C12H32N2O20P4Sn6 (P-1): calculated and measured properties

Volume
- calculated, r2SCAN+rVV10: 10.25 Å³/atom
- expt.: 10.49 Å³/atom (110 K, diffraction)